DFT results

α-NbBiO4 / HSE06 / calculated E_g (direct) 4.47 eV [lab value: NbBiO4 (P-1): optical gap 3.36 eV (at an unstated temperature, by diffuse reflectance, on a polycrystal)]
InAgTeSe (I212121, #24) / HSE06 / calculated E_g (direct) 0.94 eV
K2GeSe4 (P21/c, #14) / HSE06 / calculated E_g (direct) 2.80 eV / calculated E_g (with SOC) 2.68 eV
Be2ZnTe3 (Cc, #9) / HSE06 / calculated E_g (direct) 3.11 eV / calculated E_g (with SOC) 2.43 eV